Calculated properties

Formula & Space group & System & experiment & Method & Remark & Result \\
\hline
CsInH$_4$ & F-43m, no. 216 & - & - & HSE & - & volume 24 Å³ per atom \\
MgTeO4 & I-4 & - & - & MACE-MPA-0+D3(BJ) (machine-learned potential) & - & elastic constant C44 4.56 GPa; Poisson's ratio (Hill average) 0.318; longitudinal speed of sound in a polycrystal 2.776 km/s; transverse speed of sound in a polycrystal 1.435 km/s; elastic Debye temperature 174.0 K \\
B2AsP & P3m1 & 3 + 3 superlattice & - & PET-MAD-S 1.6 (machine-learned potential) & - & mean lattice thermal conductivity at 300 K 297.3 W/(m K); lattice thermal conductivity across the c axis at 300 K 394.9 W/(m K); lattice thermal conductivity along the c axis at 300 K 102.2 W/(m K); mean lattice thermal conductivity at 300 K with a single isotope of each element 316.8 W/(m K) \\
Ba$_2$N$_2$F & C2/c, no. 15 & -2% biaxial strain in the (001) plane & - & HSE & doubtful: a missing or small moment may come from starting with too little spin, or none & density of states within about 0.2 eV of the Fermi level 0.127 states/eV per atom \\
SnGe$_2$SeTe$_2$ & P3m1, no. 156 & - & - & rVV10 & without LO-TO splitting & top optical phonon 169 cm⁻¹ \\
AgZnF$_3$ & Pm-3m, no. 221 & - & volume = 11.77 Å³/atom (diffraction) & r²SCAN & - & volume 13 Å³ per atom \\
Cu3Au-type Ni$_3$In & - & -1.2% uniaxial strain along [001] & - & r2SCAN+rVV10 & - & net moment 0.2 μB per atom \\
Sr4PBiO & I4mm & - & - & r²SCAN & - & static permittivity 22 \\